Computed values

CaMnNiP2 [I-4m2] / MACE-MPA-0 (machine-learned potential) / atomic volume 14.9 A^3/atom
SnZn2HgS4 [P-42m] / HISS+SOC / atomic volume 24.0 A^3/atom
SrNi4P2 [P42/mnm] / r²SCAN / atomic volume 13.5 A^3/atom
HfTiS4 [Imma] / MACE-MPA-0 (machine-learned potential) / atomic volume 21.7 A^3/atom
plutonium [Fddd] / GGA-PBEsol / atomic volume 16.8 A^3/atom; vs observed: Pu (P21/m): volume 20.04 Å³/atom (diffraction)
Sc3Sb2Te [C2/m] / r2SCAN+SOC / atomic volume 25.4 A^3/atom
Cu3AgTiTe4 [I222] / PET-OMat-S (machine-learned potential) / atomic volume 25.4 A^3/atom
sodium scandium diphosphate [C2] / HSE / atomic volume 11.8 A^3/atom; vs observed: NaScP2O7 (P21/c): volume 13.09 Å³/atom (293 K, diffraction)
ordered AlSb0.375P0.625 [C2] / SevenNet-0 (machine-learned potential) / atomic volume 24.5 A^3/atom
TiIrSi [P-6m2] / r²SCAN / atomic volume 14.3 A^3/atom
Al2Si2S5O [Cm] / HSE / atomic volume 17.5 A^3/atom
Ni6AgBi [P4/mmm] / PET-OMat-S (machine-learned potential) / atomic volume 13.1 A^3/atom
ordered Hf2Zr1.5Ti1.5Rh [R-3m] / GGA-PBEsol / atomic volume 18.9 A^3/atom
Co2Ni2Ru3 [Cm] / GGA-PBEsol / atomic volume 11.9 A^3/atom
Cr2HfVN4 [R3m] / GGA-PBEsol (remark: doubtful) / atomic volume 9.2 A^3/atom
Cu4In3Sn3BiSb [Pm] / MACE-MPA-0 (machine-learned potential) / atomic volume 23.4 A^3/atom